## AuNi2 [#139]
r²SCAN results
E_form: 0.12 eV/atom

## 2H-ScCuO2
MS0 results
mean atomic volume: 13.0 Å^3/atom
lab value: volume 12.78 Å³/atom (11 K, diffraction)

## alpha-PbO2-type germanium dioxide, +3.6% shear strain between [001] and [010]
rigid-ion Morse (force field) results
strain energy: 4.655 meV/atom
shear stress σs: 4.388 GPa

## CaTaN2 [#166]
HSE results
Debye temperature from elastic constants: 623.5 K

## TiRh5 [#65]
WC results
DOS within ~0.2 eV of EF: 1.093 states/eV per atom

## wurtzite beryllium telluride
HSE06+BSE results
n_BSE(589 nm): 2.945
lab value: BeTe (F-43m): refractive index 2.65 (at 589 nm)

## TaNbO2Br4I2 [#8], +0.8% uniaxial strain along [001]
SevenNet-0+D3(BJ) (machine-learned potential) results
remark: without LO-TO splitting
highest phonon wavenumber at q = 0 (without LO–TO splitting): 337 cm-1

## TiGeSi [#12]
HSE results
calculated band gap: 0.00 eV

## Cu2InGaS4 [I-4], -1.5% uniaxial strain along [110]
GGA-PBEsol results
lowest zone-centre optic mode frequency (negative when imaginary): 75.55 cm-1

## B19 TiPd, +2.4% biaxial strain in the (100) plane
BEEF-vdW results
mean atomic volume: 16.3 Å^3/atom
lab value: unstrained TiPd (Pm-3m): volume 16.08 Å³/atom (diffraction)

## Rh4NiAu [#123]
GGA-PBEsol results
mean atomic volume: 13.6 Å^3/atom

## InAl2Bi3 [#44]
PET-OMat-S (machine-learned potential) results
remark: without LO-TO splitting
highest phonon wavenumber at q = 0 (without LO–TO splitting): 263 cm-1

## MgGe2HgTe4 [#10]
PET-OMat-S (machine-learned potential) results
lowest zone-centre optic mode frequency (negative when imaginary): 20.22 cm-1

## MnRuNiGa [#119]
r²SCAN+rVV10 results
DOS within ~0.4 eV of EF: 0.472 states/eV per atom
degree of spin polarisation around EF: 71.63 %
highest spin magnetic moment among all atomic sites: 3.502 Bohr magnetons

## AlB2-type hafnium diboride [#191]
HSE results
DOS within ~0.2 eV of EF: 0.078 states/eV per atom

## PbSi3CGe3 [#38]
GGA-PBEsol results
E_form: 0.43 eV/atom

## MnCo [Pm-3m], +3.6% biaxial strain in the (110) plane
optB88-vdW results
net magnetization: 2.04 μB/atom

## InGa2AlPN3 [#25]
r²SCAN results
average distance d_avg from P to the 4 nearest atoms: 2.293 Å

## WFe3Si2 [#123], +1.5% uniaxial strain along [100], other dimensions held
HSE12 results
remark: without LO-TO splitting
highest phonon wavenumber at q = 0 (without LO–TO splitting): 463 cm-1

## CdI2-type silicon disulfide
r²SCAN+D3(BJ) results
mean atomic volume: 18.0 Å^3/atom
lab value: SiS2 (I-42d): volume 21.34 Å³/atom (diffraction)

## Y2Ir2In [#71], +3% biaxial strain in the (100) plane, other dimensions held
r²SCAN results
lowest zone-centre optic mode frequency (negative when imaginary): 72.23 cm-1

## PtRh2 [#139]
GGA-PBEsol results
remark: without LO-TO splitting
highest phonon wavenumber at q = 0 (without LO–TO splitting): 231 cm-1

## K2ScRuO6 [#225]
GGA-PBEsol results
remark: without LO-TO splitting
highest phonon wavenumber at q = 0 (without LO–TO splitting): 800 cm-1

## Y2ZrN3 [#139]
PET-OMAD-S (machine-learned potential) results
elastic constant C44: 132.6 GPa
νH: 0.214
longitudinal sound velocity vl (polycrystalline): 7.733 km/s
speed of sound (shear waves, polycrystal): 4.666 km/s
Debye temperature from elastic constants: 648.0 K